DFT results

compound; symmetry; case; observed; theory; cell volume per atom [A^3/atom]
PbZnS2 (lead zinc sulfide); R-3m, rhombohedral; -; -; AM05; 20.7
Co-Ni-Cu-Hg compound Co3NiCu3Hg; P-6m2, hexagonal; -; -; PET-OMat-S (machine-learned potential); 12.5
brannerite-type ThTi2O6; -; +1% uniaxial strain along [001]; unstrained ThTi2O6 (C2/m): volume = 12.84 Å³/atom (diffraction); SevenNet-l3i5 (machine-learned potential); 13.2
ordered Sn0.375Ge0.375Si0.25; P3m1, trigonal; -; -; r2SCAN+rVV10+SOC; 26.1
Ge2ZrTiO6; P4/mmm, tetragonal; -; -; GGA-PBEsol; 12.6
wurtzite CdS; P6_3mc, hexagonal; -; volume = 25.12 Å³/atom (diffraction); PET-OMAD-S+D3(BJ) (machine-learned potential); 24.0
YSc6InN8 (yttrium scandium indium nitride); C2/m, monoclinic; at 12 GPa; -; PET-OMat-S (machine-learned potential); 11.5
Ir-Sn compound IrSn2; Fm-3m, cubic; -; volume = 21.22 Å³/atom (diffraction); GGA-PBE; 22.4
GaAl5N3P3; Cm, monoclinic; -1% biaxial strain in the (001) plane; -; GGA-PBEsol; 14.6
PdSe (palladium selenide); P6_3/mmc, hexagonal; +1% uniaxial strain along [0001]; unstrained PdSe (P42/mbc): volume = 19.50 Å³/atom (153 K, diffraction); GGA-PBE; 18.8
Au-Ag-Pd-In compound Au2Ag3Pd3In2; Pm, monoclinic; Pm order with 42% unlike pairs; -; GGA-PBEsol; 17.0
Ge2Si; P3m1, trigonal; +2% uniaxial strain along [11-20]; -; PET-OMAD-S (machine-learned potential); 21.9
ordered Ge0.4Si0.6C; R3m, rhombohedral; -; -; rev-vdW-DF2; 12.0
open-framework Si (Si24); Cmcm; +1.5% biaxial strain in the (100) plane; unstrained Si (Fd-3m): volume = 20.02 Å³/atom (300 K, diffraction); GGA-PBE; 22.5
HfGe2TiO8; C2/m, monoclinic; +1% biaxial strain in the (010) plane; -; GGA-PBEsol; 10.6
CdGe2I6; P-3m1, trigonal; -; -; DFT-LDA; 33.3